## palladium diselenide (Fd-3m)
r2SCAN+D3(BJ) results
ρ_calc: 6.436 g/cc
mean nearest-neighbour distance: 2.501 Å
cell parameter a: 10.30 Å
minimum Pd–neighbor distance d_min: 2.501 Å
experiment: PdSe2 (distorted pyrite-type orthorhombic, Pbca): density 6.77 g/cm³

## Sr2ScNbO6 (P4/mbm)
HSE06 results
ρ_calc: 5.160 g/cc
mean nearest-neighbour distance: 2.091 Å
cell parameter a: 5.677 Å
c-axis length: 8.172 Å

## Cu2CdHfSe2Te2 (Fmm2)
r2SCAN results
ρ_calc: 6.372 g/cc
mean nearest-neighbour distance: 2.527 Å
cell parameter a: 8.521 Å
b-axis lattice constant: 8.574 Å
c-axis length: 11.86 Å
mean Hf-site bond distance (CN = 4): 2.632 Å

## HgPb4Se4Te (I4mm)
r2SCAN results
ρ_calc: 8.213 g/cc
mean nearest-neighbour distance: 2.893 Å
cell parameter a: 4.424 Å
c-axis length: 30.43 Å
mean Hg-site bond distance (CN = 6): 3.029 Å

## CuHgAlTe3 (Cm)
r2SCAN results
ρ_calc: 6.248 g/cc
mean nearest-neighbour distance: 2.621 Å
cell parameter a: 14.53 Å
b-axis lattice constant: 4.368 Å
c-axis length: 6.250 Å
lattice parameter β (conventional cell): 115.4 deg

## TiIrCo4 (F-43m), +2.4% uniaxial strain along [001]
PBEsol results
ρ_calc: 11.14 g/cc
mean nearest-neighbour distance: 2.431 Å
minimum first-shell distance around Ti: 2.704 Å
first-shell Ti bond distance (max.): 2.846 Å
mean lateral strain ε_lat: -0.753 %

## Ta7Pd6 (R-3m)
r2SCAN results
ρ_calc: 14.77 g/cc
mean nearest-neighbour distance: 2.665 Å
cell parameter a: 5.175 Å
c-axis length: 27.71 Å
mean Pd-site bond distance (CN = 12): 2.803 Å

## Ag2GaBSe4 (I-42m)
PBEsol results
ρ_calc: 5.901 g/cc
mean nearest-neighbour distance: 2.260 Å

## ordered In0.5Al0.5Se (R-3m)
r2SCAN results
ρ_calc: 5.282 g/cc
mean nearest-neighbour distance: 2.755 Å
cell parameter a: 3.750 Å
mean Se-site bond distance (CN = 3): 2.580 Å

## C4H3RuO4P (Cc)
HSE06+D3 results
ρ_calc: 2.124 g/cc
mean nearest-neighbour distance: 1.285 Å
cell parameter a: 12.13 Å
b-axis lattice constant: 7.113 Å
c-axis length: 9.369 Å
lattice parameter β (conventional cell): 107.1 deg

## NbCu4 (I4/m)
r2SCAN results
ρ_calc: 8.985 g/cc
mean nearest-neighbour distance: 2.474 Å
cell parameter a: 5.682 Å
c-axis length: 3.974 Å
mean Cu-site bond distance (CN = 12): 2.631 Å

## C28H18P6 (P-1)
HSE06+D3 results
ρ_calc: 1.376 g/cc
mean nearest-neighbour distance: 1.240 Å
cell parameter a: 8.790 Å
b-axis lattice constant: 9.476 Å
c-axis length: 9.829 Å
average first-shell bond length around the P site: 1.523 Å

## In2CN2O2 (P63/mmc)
r2SCAN results
ρ_calc: 5.707 g/cc
mean nearest-neighbour distance: 1.735 Å
cell parameter a: 3.500 Å
c-axis length: 16.55 Å
mean In-site bond distance (CN = 7): 2.302 Å

## ScICl (P1), P1 order
rev-vdW-DF2 results
ρ_calc: 4.032 g/cc
mean nearest-neighbour distance: 2.683 Å
cell parameter a: 7.458 Å
b-axis lattice constant: 7.566 Å
c-axis length: 7.822 Å

## Zn2HgSSe2 (Cmc21)
HSE06 results
ρ_calc: 6.024 g/cc
mean nearest-neighbour distance: 2.425 Å
cell parameter a: 12.16 Å
b-axis lattice constant: 7.065 Å
c-axis length: 6.692 Å
mean Zn-site bond distance (CN = 4): 2.441 Å

## L10 RhMn (P4/mmm)
PBEsol results
ρ_calc: 10.41 g/cc
mean nearest-neighbour distance: 2.588 Å
cell parameter a: 2.662 Å
c-axis length: 3.552 Å
mean Rh-site bond distance (CN = 12): 2.613 Å
experiment: a = 2.779, c = 3.56 Å (diffraction)